WMo2Si2C5 (space group P3m1) was studied in DFT (PBEsol), where its volume equals 12 Å³/atom.
Within hybrid DFT (HSE06), monoclinic LiAg3Cd2Ge2S4Se4 (space group C2) is found to have a calculated band gap of 1.4 eV.
monoclinic HfV2SnS8 (space group P2/m) was studied in optB86b-vdW (remark: doubtful: it includes the strain energy of another functional's geometry), where its formation energy equals -1.0 eV/atom.
C5H13Cl3N2Mg (space group P21) was studied in HLE17, where its calculated band gap equals 6.7 eV.
Within DFT (r2SCAN), triclinic Cd4Hf3SnO12 (space group P-1) (uniaxial strain ε = -3% along [001]) is found to have a lattice constant a of 5.534 Å, a lattice constant b of 5.699 Å, a lattice constant c of 7.710 Å, a density of 8.849 g/cm³, a mean distance to the nearest neighbour of 2.099 Å and a shortest distance from O to its first shell of neighbours of 2.039 Å.
Within DFT (PBEsol), Sr2Pd4As3Sb (space group P-4m2) is found to have a lowest optical phonon at the zone centre (negative if imaginary) of 29.13 cm⁻¹.
trigonal Ta2WMoCo8 (space group P3m1) was studied in DFT (PBEsol), where its density of states within about 0.4 eV of the Fermi level equals 1.483 states/eV per atom, its spin polarisation near the Fermi level equals -2.29 %, its shear modulus (Hill average) equals 126.6 GPa, its Young's modulus (Hill average) equals 331.3 GPa, its elastic constant C11 equals 498.4 GPa and its elastic constant C12 equals 192.4 GPa.
trigonal NbMn8Fe3 (space group P3m1) was studied in SevenNet-l3i5 (machine-learned potential), where its bulk modulus equals 239 GPa.
Within hybrid DFT (HSE06), Pb2SnSiSb4 (space group I-4) (at 4.5 GPa) is found to have a calculated band gap of 0.0 eV.
hexagonal TaNbC2 (space group P-6m2) (pressurized to 5 GPa) was studied in SCAN, where its density of states within about 0.2 eV of the Fermi level equals 0.347 states/eV per atom and its mean Fermi velocity equals 4.837 10⁵ m/s.
Within DFT-LDA, trigonal TiPbC2 (space group P3m1) (lattice fixed to that of GePbC2) is found to have a density of states within about 0.4 eV of the Fermi level of 0.263 states/eV per atom.
Within DFT (PBEsol), LaSiBi2 (space group P4/mmm) is found to have a lowest optical phonon at the zone centre (negative if imaginary) of 69.38 cm⁻¹.
Within PET-OMat-S (machine-learned potential), tetragonal AgGa2PSe2 (space group I-4m2) is found to have a volume of 24 Å³/atom.
rhombohedral Ba3V2O8 (space group R-3m) (uniaxial strain ε = +0.5% along [1-100]) was studied in DFT (r2SCAN), where its median energy of the optical transitions equals 7.979 eV, its energy relative to the unstrained cell equals 0.066 meV/atom and its uniaxial stress, positive in tension equals 0.390 GPa.
Measurements on WO2 (P21/c) at ambient pressure find a volume of 11.09 Å³/atom (diffraction). rutile WO2 (space group P42/mnm) (at 4.5 GPa) was studied in DFT-LDA, where its volume equals 11 Å³/atom.
cubic PdNbSe (space group P213) was studied in MACE-MPA-0 (machine-learned potential) (remark: without LO-TO splitting), where its highest zone-center phonon equals 198 cm-1.
Y2SSe2 (space group R3m) was studied in vdW-DF2, where its elastic constant C13 equals 10.91 GPa, its elastic constant C33 equals 31.53 GPa, its elastic constant C44 equals 5.37 GPa and its Poisson's ratio (Hill average) equals 0.291.
Within RPA@r2SCAN, orthorhombic Au2Cu (space group Fmmm) (ordered variant in I4mm) is found to have an energy relative to the I4/mmm order of -3.015 meV/atom.
Within SevenNet-l3i5 (machine-learned potential), tetragonal TaCoNi2 (space group I4/mmm) (remark: without LO-TO splitting) is found to have a highest zone-center phonon of 253 cm-1.
tetragonal Al7N5P2 (space group I-4m2) was studied in DFT (r2SCAN), where its density of states within about 0.4 eV of the Fermi level equals 0.063 states/eV per atom.
Within HSE06+D3, C2H4N2Se2 (space group P21/c) (at 2 GPa) is found to have a volume of 12 Å³/atom.
anticotunnite Li2O (uniaxial strain ε = +1.5% along [001]) was studied in hybrid DFT (HSE06) (remark: doubtful: the differences between the cells may be largely numerical noise or rounding), where its electron effective mass equals 0.76 m_e.
Within PET-OMat-S (machine-learned potential), NaSbTe2 (space group Fdd2) (remark: doubtful: the cells may differ in a second way, such as a distortion that only some of them made, so their differences needn't come from the stated change) is found to have an energy relative to the C2/c order of 5.679 meV/atom.
Within r2SCAN-L, tetragonal VIr3Ga2 (space group P4/mmm) (pressurized to 5 GPa) is found to have a density of states within about 0.2 eV of the Fermi level of 0.486 states/eV per atom.